DFT results

MS0 predicts that VSnS3Se (Pm) has a near-Fermi-level density of states (DOS, window half-width ≈ 0.2 eV) of 0.170 states/eV per atom, an electron spin polarization in an energy window around E_F of 61.18 % and a maximum spin magnetic moment on a single atom of 1.242 Bohr magnetons.
DFT-r2SCAN gives monoclinic Li₂MgThTe₄ (#10) (remark: doubtful) a m_h* (harmonic average over directions) of 0.601 m₀.
DFT-PBEsol predicts that tetragonal MgAg₂SiTe₄ (#121) has a heat of formation of -0.22 eV per atom.
Experiment gives TiCo2Si (Fm-3m) a saturation moment per atom of 0.4725 μB (polycrystal, 2 K, SQUID-VSM saturation magnetization). DFT-PBEsol gives cubic TiCo₂Si (#225) a net magnetic moment μ of 0.49 μB per atom.
r2SCAN-L gives trigonal Nb₅VC₆ (#164) (remark: doubtful: it includes the strain energy of another functional's geometry) a heat of formation of -0.62 eV per atom.
PBE0 predicts that tetragonal Al₄PAs₃ (#115) ((001)-plane biaxial strain: +3%, cell clamped out of plane) has a calculated band gap of 2.82 eV.
PET-OMat-S (machine-learned potential) gives orthorhombic Rb₂LiBi (#63) ((001) biaxial strain, ε = +2%) a cell volume per atom of 43.7 Å3/atom.
PBEsol+DMFT gives monoclinic Ru₂CoNi₂ (#12) a highest long-lived on-site d-electron moment in the paramagnetic (PM) phase of 1.216 Bohr magnetons, a largest instantaneous d-electron local moment of 1.738 Bohr magnetons and a mass enhancement m*/m of 2.520.